Simulation summary

ordered In₀.₂₅Ga₀.₇₅Te₀.₅Se₀.₅ in R3m, +1% biaxial strain in the (0001) plane by HSE06+D3(BJ) → calculated lowest direct band-gap energy E_dir 0.643 eV, energy relative to the unstrained structure 1.644 meV per atom, ⟨σ∥⟩ (tension positive) 0.954 GPa
ScZrN in P-6m2, +0.75% biaxial strain in the (11-20) plane by r²SCAN → D(E) averaged from about 0.2 eV below to about 0.2 eV above EF 0.335 states/eV per atom, energy relative to the unstrained structure 1.538 meV per atom, ⟨σ∥⟩ (tension positive) 2.005 GPa
MgRhNiIn in F-43m by MACE-MPA-0 (machine-learned potential) → B0 118 GPa
Mo₃Rh₂Co in P-6m2, at 2 GPa by mBEEF → average volume per atom 13.7 Å³ per atom
ordered AgInZrTe₀.₅Se₂.₅ in Pm by HSE12 (remark: doubtful: it includes the strain energy of another functional's geometry) → mixing energy relative to AgInZrTe₃ and AgInZrSe₃ in the P21/m structure 21.14 meV per atom
CaHOBr in P6₃mc, on the lattice of SrHOBr by r²SCAN → nearest-neighbor distance averaged over all atoms 1.859 Å, average distance from the Ca site to its 3 nearest neighbors 2.485 Å
Pt₂NiGa in P4/mmm, +6.75% shear strain between [001] and [100] by LDA → D(E) averaged from about 0.2 eV below to about 0.2 eV above EF 0.899 states/eV per atom, mean magnitude of the group velocity on the Fermi surface 2.830 10⁵ m/s, maximum local spin moment 0.000 μB, energy relative to the unstrained structure 19.73 meV per atom, shear stress 7.067 GPa
ordered NbW₀.₅Mo₀.₅ in F-43m by LDA → D(E) averaged from about 0.2 eV below to about 0.2 eV above EF 0.591 states/eV per atom, mean magnitude of the group velocity on the Fermi surface 8.186 10⁵ m/s
PSeCl in P3m1 by r²SCAN+D3(BJ) (remark: without LO-TO splitting) → top zone-centre optical mode 395 1/cm
Mo2CuAl in P4/mmm, on the lattice of Ti2CuAl by PET-OMat-S (machine-learned potential) (remark: without LO-TO splitting) → top zone-centre optical mode 340 1/cm
K₃Ag₃P₂ in R-3m, on the lattice of K3Ag3As2 by GGA-PBEsol (remark: without LO-TO splitting) → top zone-centre optical mode 308 1/cm
BeZnTe2 in P-4m2 by PET-OMAD-S (machine-learned potential) → average volume per atom 25.0 Å³ per atom
CaZrH₆ in Fm-3m by PET-MAD-S 1.6 (machine-learned potential) → B0 28 GPa
InGaSTe₂ in Cc, -1% biaxial strain in the (001) plane by PBEsol+D3(BJ) → calculated Eg 1.22 eV
ordered Al₀.₇₅In₀.₂₅P₀.₂₅As₀.₂₅Sb₀.₅ in Amm2 by PET-OMAD-S (machine-learned potential) → lowest zone-center optical phonon frequency (negative if imaginary) 46.07 1/cm
Ba₂LaRuO₆ in R-3, +1.5% biaxial strain in the (0001) plane, other dimensions held by HISS (remark: not the ground state) → maximum local spin moment 1.998 μB, energy relative to the unstrained structure 6.831 meV per atom, ⟨σ∥⟩ (tension positive) 4.563 GPa [observed: unstrained Ba2LaRuO6 (P-1): ordered moment = 1.96 μB (powder, for Ru, neutron diffraction)]
TaNb in P21/m by HSEsol → lowest zone-center optical phonon frequency (negative if imaginary) 79.74 1/cm
Mn₂RhB₂ in Cmmm, +3% shear strain between [010] and [001] by HSE12s → calculated Eg 0.00 eV
BiSeO in I4/mmm by GGA-PBEsol → isotropic shear modulus μ (Hill approximation) 19.99 GPa, aggregate Young's modulus Y (VRH) 55.22 GPa, elastic tensor component C11 131.8 GPa, elastic tensor component C12 78.77 GPa, elastic tensor component C13 43.17 GPa
CaC₄S₄ in I4₁/amd by r²SCAN+D3(BJ) → average volume per atom 23.3 Å³ per atom
NaLuO₂ in P6₃/mmc, +2% uniaxial strain along [1-100] by PET-OMAD-S (machine-learned potential) → average volume per atom 13.1 Å³ per atom
Cd₃Zn₃S₄Se₂ in P3m1 by LDA → average volume per atom 22.3 Å³ per atom
B₂PSb in R3m by HSE → calculated lowest direct band-gap energy E_dir 1.748 eV
ordered Cd₀.₅Zn₀.₅Se in P-4m2, -2% biaxial strain in the (001) plane by HSE → calculated Eg 1.80 eV [observed: unstrained Cd0.5Zn0.5Se (alloy, F-43m): band gap = 2.1 eV (experimental value quoted from Adachi's 2009 compilation)]